First-principles data

compound & space group & theory & magnetic moment per atom [μ_B/atom] & lab value \\
\hline
W5Si3-type Cr5Si3 & - & DFT (r2SCAN) & 0.00 & - \\
YB4 & P4/mbm, No. 127 & DFT (r2SCAN) & 0.00 & - \\
CsHf3Bi4Sb & Pmmm & DFT (r2SCAN) & 0.00 & - \\
Hf2BeC2 & R3m, No. 160 & DFT (r2SCAN) & 0.00 & - \\
Li2B & R3m & r²SCAN+rVV10 & 0.00 & - \\
Y3SbTe2 & P-3m1, No. 164 & r²SCAN+rVV10 & 0.00 & - \\
CuAu-ordered Ga2AsP & P-4m2, No. 115 & r²SCAN+rVV10 & 0.00 & - \\
K6NaCaSc(CN2)6 & R3m, No. 160 & DFT (r2SCAN) & 0.00 & - \\
TaPd2Pt & I4/mmm, No. 139 & DFT (r2SCAN) & 0.00 & - \\
Ru2TiGe & P63/mmc, No. 194 & r²SCAN+rVV10 & 0.00 & - \\
Y2NiB3 & Pmmm, No. 47 & DFT (r2SCAN) & 0.00 & - \\
Pt2Ga & I4/mmm, No. 139 & DFT (r2SCAN) & 0.00 & - \\
LaN & R3m & r²SCAN+D4 & 0.00 & - \\
MgZn4InAlO8 & R3m, No. 160 & DFT (r2SCAN) & 0.00 & - \\
NaLaAl4Si4 & P2/m, No. 10 & DFT (r2SCAN) & 0.00 & - \\
tsumoite (BiTe) & - & r²SCAN+rVV10 & 0.00 & - \\
SrLaTaVO6 & Pc, No. 7 & r²SCAN+U & 0.00 & - \\
MgZr3C & Pm-3m & DFT (r2SCAN) & 0.00 & - \\
ZnGa10Al2As2Se13 & Cm, No. 8 & r²SCAN+rVV10 & 0.00 & - \\
InTaO3 & R3m, No. 160 & DFT (r2SCAN) & 0.00 & - \\
SrThAs2 & R-3m, No. 166 & r²SCAN+rVV10 & 0.00 & - \\
HfZr3O8 & P1, No. 1 & DFT (r2SCAN) & 0.00 & - \\
FeNi2 & Immm, No. 71 & DFT (r2SCAN) & 1.40 & FeNi2 (alloy, Fm-3m): saturation moment per atom = 1.444 μB (2 K, SQUID) \\
CsGaP2 & Cmme & DFT (r2SCAN) & 0.00 & - \\